α-Co
functional: r2SCAN
net magnetic moment: 1.69 μB per atom
experiment: saturation moment per atom = 1.72 μB (extrapolated to 0 K)

tetragonal Mn₂FeCo in P4/mmm, no. 123, +2% uniaxial strain along [001]
functional: SCAN
net magnetic moment: 1.80 μB per atom

orthorhombic BaRbFe₄As₄ in Cmmm, no. 65
functional: PBE
net magnetic moment: 0.19 μB per atom

NiIn₂S₄ thiospinel, -0.75% uniaxial strain along [111]
functional: PBEsol
net magnetic moment: 0.18 μB per atom

orthorhombic NbCoCu in Imma, no. 74, +1.6% biaxial strain in the (001) plane
functional: r2SCAN
net magnetic moment: 0.58 μB per atom

monoclinic ordered MnPS₁.₅Se₁.₅ in Cm, no. 8
functional: rSCAN
net magnetic moment: 0.00 μB per atom

SrCaCo2O4 in I4/mmm, +1.5% biaxial strain in the (110) plane, other dimensions held
functional: PBE
net magnetic moment: 0.54 μB per atom

trigonal ScNi₆Bi₂ in P3m1, no. 156
functional: PBE
net magnetic moment: 0.13 μB per atom

C14 Laves phase TiFe2 in P63/mmc, -2.4% biaxial strain in the (0001) plane, other dimensions held
functional: RPBE
remark: doubtful
net magnetic moment: 0.87 μB per atom

SrRuO3 in I4/mcm
functional: HSE06
net magnetic moment: 0.40 μB per atom
experiment: SrRuO3 (orthorhombic distorted perovskite (GdFeO3 type), Pnma): saturation moment per atom = 0.28 μB (high-field magnetization)

monoclinic VPt₂S₆ in C2/m, no. 12, on the lattice of VPt2Se6
functional: LDA
net magnetic moment: 0.13 μB per atom

rhombohedral CaY₂CrO₆ in R3̄, no. 148, -3% biaxial strain in the (0001) plane
functional: PBE
net magnetic moment: 0.20 μB per atom